First-principles data

Compound  Symmetry  Case  Functional  Remark  Result  expt.
ordered Cd₀.₇₅Zn₀.₂₅S₀.₇₅Te₀.₂₅  P3m1  (112̄0) slab, film 8.3 angstroms in thickness  DFT-PBEsol  -  IP 5.60 eV  -
TeSe₂  C2  Te-site Al, 1-in-8 replacement  r2SCAN+D3(BJ)  -  energy of substitution -1.29 eV  -
Ti₂NbSb  P4/mmm  -  N12  -  mean atomic volume 17.4 Å³/atom  -
ScVO₄  P2/c  -  MS1  -  average electron effective mass 3.13 m0  -
SrPdAl₃  I4mm  (100) slab, film 10.8 angstroms in thickness  optB88-vdW  doubtful  DOS within ~0.2 eV of E_F 0.548 states/eV per atom  -
ordered Mg₀.₅Hg₀.₅S  Pna2₁  (100) slab, film 14.2 angstroms in thickness  DFT (r2SCAN)  -  surface formation energy 0.41 J/m2  -
ordered Sn₀.₃₇₅Si₀.₆₂₅  P3m1  Si-site Al (site 4 of 5), 20% Al-doped  DFT (LDA)  -  DOS within ~0.4 eV of E_F 0.231 states/eV per atom  -
theta-Al₂O₃  -  (100) slab, film 11.5 angstroms in thickness  DFT (LDA)  -  IP 7.15 eV  -
ordered Hf₀.₇₅Zr₀.₂₅CoNiIn  P4̄3m  -  hybrid DFT (HSE06)  -  theoretical energy gap 0.00 eV  -
ordered PbS₀.₂Se₀.₈  I4/m  -  PET-OMat-S (machine-learned potential)  -  bulk modulus 45 GPa  -
InGa₃N₃As  Cm  (010) slab, film 5.2 angstroms in thickness  hybrid DFT (HSE06)  -  theoretical energy gap 1.34 eV  -
SiO2  P212121  Pt substituting for Si (site 1 of 2), 6.25% Pt  hybrid DFT (HSE06)  -  theoretical largest spacing between adjacent energy levels near the Fermi level 2.496 eV; theoretical energy gap between occupied and unoccupied states 2.073 eV; total spin magnetic moment of the cell 2 Bohr magnetons; largest atomic spin magnetic moment 0.797 Bohr magnetons  undoped SiO2 (amorphous, fused silica): band gap 9.0 eV (298 K)
ScZr₂In₃  Cmmm  (100) slab, film 8.8 angstroms in thickness  DFT (r2SCAN)  -  vacuum work function 3.89 eV  -
Cs₂KZrOF₅  I4mm  neutral F vacancy (6-fold site), 30-atom supercell, elemental reference states  DFT (r2SCAN)  -  energy of formation 6.70 eV  -
B1 CeSb  -  -  PBEsol+SOC  -  total magnetic moment per atom 0.35 μ_B/atom  saturation moment per atom 1 μB (field-aligned paramagnetic phase above the 1/3 plateau, single crystal, SQUID magnetometry)
Sc₅Fe  C2/m  (100) slab, film 15.3 angstroms in thickness  DFT (r2SCAN)  -  average distance from each atom to its closest neighbor 2.751 Å; slab thickness between the outermost nuclei 13.45 Å; closest atom–atom distance 2.606 Å  -
Mn2Ni4Zn3  C2/m  (001) surface, 22.1 Å film  DFT (r2SCAN)  -  DOS within ~0.2 eV of E_F 0.504 states/eV per atom; spin polarisation near the Fermi level -25.29 %; largest atomic spin magnetic moment 3.656 Bohr magnetons  -
Ge₂SnF₈  C2/m  -  r2SCAN+rVV10  -  theoretical largest spacing between adjacent energy levels near the Fermi level 3.835 eV; theoretical energy gap between occupied and unoccupied states 3.835 eV  -
Sr₂Cu₂SSeF₂  P4mm  neutral S antisite on the Cu site, 32 atoms/cell  DFT (r2SCAN)  -  total spin magnetic moment of the cell 1 Bohr magnetons; largest atomic spin magnetic moment 0.145 Bohr magnetons  -
AgSbSe3  C2/m  -  DFT (r2SCAN)  -  lattice constant a 14.84 Å; b-axis lattice constant 3.944 Å; lattice parameter c 10.09 Å  -
Ti3AlC2  P63/mmc  O substituting for C, 1 in 16  hybrid DFT (HSE06)  -  DOS within ~0.4 eV of E_F 0.239 states/eV per atom  -
TaNi₂Al₅  I4/mmm  (100) slab, film 7.9 angstroms in thickness  DFT (r2SCAN)  -  vacuum work function 4.45 eV  -
Ta₅Rh  P4/mmm  (110) slab, film 4.6 angstroms in thickness  DFT (r2SCAN)  -  average distance from each atom to its closest neighbor 2.636 Å; slab thickness between the outermost nuclei 2.280 Å; closest atom–atom distance 2.570 Å  -
TiIrPt  P6₃/mmc  (112̄0) slab, film 8.7 angstroms in thickness  DFT-PBEsol  -  DOS within ~0.2 eV of E_F 0.684 states/eV per atom  -